Simulation summary

| formula | symmetry | system | functional | remark | V/N [Å3/atom] | experiment |
|---|---|---|---|---|---|---|
| LaGd2Pb9 | P-3m1, trigonal | - | r2SCAN | - | 29.4 | - |
| CsAgTe | P4/nmm | - | TPSSh | - | 36.3 | - |
| Hf2GaZn3 | R-3m, rhombohedral | - | WC | - | 16.0 | - |
| BaAl | Imma, orthorhombic | - | PET-OMat-S (machine-learned potential) | - | 34.0 | - |
| Y2AsTe | R-3m, rhombohedral | - | PBEsol | - | 25.9 | - |
| La2Ir2Ni | Immm | - | r2SCAN | - | 21.0 | - |
| YInO3 (yttrium indate) | Pnma, orthorhombic | - | r2SCAN | - | 12.9 | YInO3 (P63cm): volume 13.86 Å³/atom (diffraction) |
| Sr6SnS8 | Fm-3m, cubic | - | TM | - | 28.1 | - |
| Ru3Co2Al5 | P4/mmm, tetragonal | - | r2SCAN | - | 12.5 | - |
| YCuSe2 | Pnma | - | PBEsol | - | 22.5 | - |
| Sc6InGa2S3 | C2/m, monoclinic | - | MACE-MPA-0 (machine-learned potential) | - | 19.9 | - |
| ScS2 | C2/m, monoclinic | - | r2SCAN | - | 19.7 | - |
| LaGe2Al2 | I4/mmm, tetragonal | - | r2SCAN | - | 20.6 | LaGe2Al2 (P-3m1): volume 22.43 Å³/atom (diffraction) |
| Ag2CdGeS4 | I-4, tetragonal | biaxially strained by +1.5% in the (001) plane | PBEsol | - | 22.5 | - |
| InGa5P3Sb3 | P3m1, trigonal | biaxially strained by -1% in the (11-20) plane | PET-MAD-S 1.6 (machine-learned potential) | - | 25.0 | - |
| Heusler VFe2Ga | - | - | MACE-MPA-0 (machine-learned potential) | - | 12.0 | - |
| In4AsP3 | Pm-3m, cubic | - | r2SCAN | - | 21.3 | - |
| Gd2Si2O7 (gadolinium disilicate) | C2/m, monoclinic | - | rigid-ion Morse (force field) | - | 13.6 | Gd2Si2O7 (P-1): volume 12.29 Å³/atom (diffraction) |
| LiBa4B3N6 | Im-3m | - | LDA | - | 16.3 | - |
| L12 Co3Pt | - | - | optB86b-vdW | - | 11.9 | - |
| SnSi3 | P3m1 | at 4 GPa | PET-OMAD-S (machine-learned potential) | - | 22.1 | - |
| Rb2ZnH4 | I4/mmm | - | AM05 | - | 16.6 | - |
| BaCaTe2 | P4/mmm | - | HISS | - | 38.7 | - |
| AlB2 (aluminium diboride) | P6/mmm, hexagonal | +1.2% [11-20] uniaxial strain | MACE-MPA-0 (machine-learned potential) | - | 8.4 | - |
| AgSb | I41/amd | - | r2SCAN | - | 22.6 | - |
| purple plague (gold dialuminide) | Fm-3m, cubic | - | LDA | - | 17.7 | volume 18.00 Å³/atom (diffraction) |
| InGa3AlP5 | R3m, rhombohedral | - | GFN1-xTB (tight binding) | - | 22.8 | - |
| Ge4SSe3 | Pmmm, orthorhombic | - | r2SCAN | - | 21.6 | - |
| Au2O3 (digold trioxide) | Fdd2, orthorhombic | - | PBEsol | doubtful: two programs disagree under PBEsol | 13.1 | volume 12.95 Å³/atom (diffraction) |
| Pt2CoNiCu2Al4 | Cm, monoclinic | - | HISS+SOC | doubtful: the cells may be in different spin or electronic states, so their differences needn't come from the stated change | 14.6 | - |
| Cu4As | I4/m | +1.2% uniaxial strain along [110] | SOGGA11 | - | 13.6 | - |
| rocksalt strontium monoselenide | - | biaxially strained by -3.6% in the (001) plane | r2SCAN | - | 29.1 | unstrained SrSe (Fm-3m): volume 30.23 Å³/atom (diffraction) |